DFT results

When SrCaGe2Se4 in P2/m (+2.4% biaxial strain in the (001) plane) is calculated with DFT-r2SCAN, the volume is 26 Å³/atom.
We ran DFT-r2SCAN on NaGaTe2 in P-3m1 and found that its density is 5.249 g/cm³, its mean distance to the nearest neighbour is 2.944 Å, its lattice constant a is 4.117 Å, its lattice constant c is 7.498 Å and its mean distance from the Ga site to its 6 nearest neighbours is 2.851 Å.
We ran DFT-HSE06 on ZnS in P3m1 (-0.5% biaxial strain in the (10-10) plane) and found that its volume is 20 Å³/atom. In experiments on unstrained ZnS (P63mc), the volume is 19.81 Å³/atom (diffraction).
When tetragonal NaO₄Rb₂Tc in No. 82 is calculated with DFT-PBEsol (remark: doubtful), the hole mass (harmonic mean over directions) is 8.211 m_e.
When triclinic ordered InAl₀.₅Ga₀.₅Te₃ in No. 1 is calculated with PET-MAD-S 1.6 (machine-learned potential), the formation energy is -0.5 eV/atom.
We ran MACE-MPA-0 (machine-learned potential) on tetragonal N₅Nb₄ in No. 87 (ε_[100] = -0.75%, uniaxial) and found that its energy relative to the unstrained cell is 0.588 meV/atom and its uniaxial stress, positive in tension is -2.195 GPa.
When cubic OsPPd in No. 216 is calculated with DFT-r2SCAN, the volume is 14 Å³/atom.
When tetragonal AgInMg₂O₄ in No. 121 is calculated with WC (remark: doubtful: it includes the strain energy of another functional's geometry), the formation energy is -1.7 eV/atom.
When wurtzite Si₀.₅Ge₀.₅ ((0001)-plane biaxial strain: -2.4%) is calculated with DFT-r2SCAN, the lattice constant a is 3.810 Å, the lattice constant c is 6.497 Å, the density is 4.096 g/cm³, the mean distance to the nearest neighbour is 2.356 Å, the shortest distance from Ge to its first shell of neighbours is 2.356 Å and the longest distance from Ge to its first shell of neighbours is 2.403 Å.
When orthorhombic GaLaSe₂ in No. 31 is calculated with DFT-PBEsol (remark: doubtful), the electron effective mass is 0.53 m_e.
When monoclinic ordered Na₀.₇₅Li₀.₂₅CuS in No. 12 is calculated with r2SCAN+D3(BJ), the electron effective mass is 0.19 m_e.
We ran DFT-r2SCAN on Sc6Co4NiPd in I4/mmm and found that its formation energy is -0.5 eV/atom.
We ran PET-OMat-S (machine-learned potential) on MgHgSe2 in I-42d (-2% uniaxial strain along [001]) and found that its volume is 29 Å³/atom.
We ran DFT-HSE06 on monoclinic As₂CdP₂SnSr₄ in No. 6 and found that its calculated smallest direct gap is 1.179 eV.
We ran GW (G0W0 from r2SCAN) on orthorhombic ordered ZrSn₀.₅Ge₀.₅O₄ in No. 65 and found that its calculated band gap is 3.6 eV.
We ran DFT-r2SCAN on monoclinic CaCl₃N₃Sr₃Zn₂ in No. 8 and found that its volume is 20 Å³/atom.
When rhombohedral SSiTe in No. 166 ((0001)-plane biaxial strain: -0.75%) is calculated with HSE06+D3(BJ), the calculated band gap is 0.0 eV.
We ran PET-OMAD-S (machine-learned potential) on orthorhombic scandium monogermanide in No. 63 (under +3% shear between [001] and [100]) and found that its lowest optical phonon at the zone centre (negative if imaginary) is 106.5 cm⁻¹.
When PrSF in P4/nmm is calculated with PBEsol+SOC, the largest spin moment on one atom is 1.861 μB and the largest orbital moment on one atom, in size is 1.639 μB.
We ran DFT-r2SCAN on orthorhombic AuW₅ in No. 65 (keeping the Ta₅Au lattice) and found that its density of states within about 0.2 eV of the Fermi level is 0.545 states/eV per atom.
When rhombohedral ordered In₀.₆₂₅Al₀.₃₇₅P in No. 160 is calculated with DFT-r2SCAN, the volume is 24 Å³/atom.
When orthorhombic BeHgMgS₃ in No. 44 ((001)-plane biaxial strain: -3%) is calculated with DFT-HSE06, the volume is 20 Å³/atom.
We ran rMS-RPBEl on BaSrZn2 in P4/mmm and found that its formation energy is -0.1 eV/atom.
When orthorhombic MgRh₂Y₂ in No. 71 (external pressure of 1.5 GPa) is calculated with DFT-HSE06, the lowest optical phonon at the zone centre (negative if imaginary) is 99.72 cm⁻¹.
When monoclinic Ga₂Na₂O₂SSe in No. 6 is calculated with DFT-r2SCAN, the lowest optical phonon at the zone centre (negative if imaginary) is 76.29 cm⁻¹, the mean electronic relative permittivity is 3.710 and the long-wavelength refractive index (mean over directions) is 1.926.
We ran DFT-r2SCAN on tetragonal HgNa₂Se₄Si in No. 121 and found that its density is 4.349 g/cm³, its mean distance to the nearest neighbour is 2.471 Å, its lattice constant a is 5.811 Å, its lattice constant c is 13.36 Å and its mean distance from Na to its 4 nearest neighbours is 2.829 Å.
When monoclinic Co₄Fe₆NiPt in No. 12 is calculated with rVV10 (remark: doubtful: it includes the strain energy of another functional's geometry), the formation energy is 0.0 eV/atom.
When rhombohedral Cu₃Pt₂ in No. 166 ((0001)-plane biaxial strain: +2.4%) is calculated with LDA (VWN), the density of states within about 0.2 eV of the Fermi level is 0.408 states/eV per atom.
We ran DFT-r2SCAN on trigonal CdH₆MgSr in No. 149 and found that its volume is 14 Å³/atom.
We ran DFT-PBEsol on tetragonal RuY₃Zn₂ in No. 123 (remark: without LO-TO splitting) and found that its highest zone-center phonon is 198 cm-1.
When monoclinic Br₂HfI₄In₂ in No. 12 is calculated with DFT-r2SCAN, the electron effective mass is 1.10 m_e.
We ran DFT-PBEsol on tetragonal ordered HgSe₀.₂₅Te₀.₇₅ in No. 121 and found that its volume is 33 Å³/atom.